Computed values

Calculations on CuAu-ordered In0.5Ga0.5P (-1.5% biaxial strain parallel to (001)) with HSE06@PBE yield a computed band gap of 1.56 eV. Experiment gives unstrained In0.5Ga0.5P (alloy, F-43m) a band gap of 1.9 eV (298 K, direct, random alloy (disordered Ga/In)). Calculations on hexagonal Ba3PBi (space group P63/mmc, no. 194) with TPSS (remark: doubtful: so small a gap may close between the k-points) yield a computed band gap of 0.04 eV. With r²SCAN+rVV10, we obtain for monoclinic Ni3RuGe3Si (space group Pm, no. 6) (+1.2% biaxial strain parallel to (001)) a computed band gap of 0.00 eV. With PBEsol+SOC, we obtain for hexagonal ordered PdSe0.5Te0.5 (space group P-6m2, no. 187) a computed band gap of 0.00 eV. With r²SCAN, we obtain for 2H-AlCuO2 (space group P63/mmc, no. 194) (-3.6% biaxial strain parallel to (0001)) a computed band gap of 2.23 eV. Calculations on Ga2AlP3 (space group Cmc21) (+0.8% biaxial strain in the (100) plane) with HSE06@PBE (remark: doubtful: the k-points may have missed a band edge, or a crossing of bands) yield a computed band gap of 2.26 eV. Calculations on PtNi3Si4 (space group Amm2) with r²SCAN yield a computed band gap of 0.00 eV. Calculations on orthorhombic MoNbV2O8 (space group Cmmm, no. 65) with MS2 yield a computed band gap of 0.00 eV. With GW (G0W0@PBE), we obtain for 2H-ZnS (-0.5% biaxial strain parallel to (0001)) a computed band gap of 3.23 eV. Measurements on unstrained ZnS (2H, P63mc) find a band gap of 3.91 eV (2 K, gap at Gamma). With GGA-PBEsol, we obtain for BiInH6 (space group Fm-3m) a computed band gap of 0.00 eV. Calculations on cubic ordered AlP0.5Sb0.5 (space group F-43m, no. 216) with GGA-PBE yield a computed band gap of 0.30 eV. Calculations on Ge3Sc2Se3Te3 (space group C2/m) (at 0.5 GPa) with GGA-PBE yield a computed band gap of 0.25 eV. Calculations on monoclinic GaInO3 (space group Cm, no. 8) with RPBE yield a computed band gap of 1.14 eV. In experiments on GaInO3 (β-Ga2O3 type, C2/m), the band gap is 3.3 eV (approximate). Calculations on orthorhombic GaB3N2P2 (space group Pmm2, no. 25) (at a pressure of 2 GPa) with HSE yield a computed band gap of 1.07 eV. With GGA-PBEsol, we obtain for tetragonal ordered BaZr0.5Ti0.5O3 (space group P4mm, no. 99) (+3% biaxial strain parallel to (001), zero out-of-plane strain) a computed band gap of 2.25 eV. In the lab, unstrained BaZr0.5Ti0.5O3 (alloy, Pm-3m) shows a band gap of 3.3 eV (diffuse reflectance). With DFT-LDA, we obtain for BaSrTi2O6 (space group I4mm) (remark: doubtful) a computed band gap of 1.78 eV. In experiments on Ba0.5Sr0.5TiO3 (alloy, Pm-3m), the optical gap is 3.96 eV (film).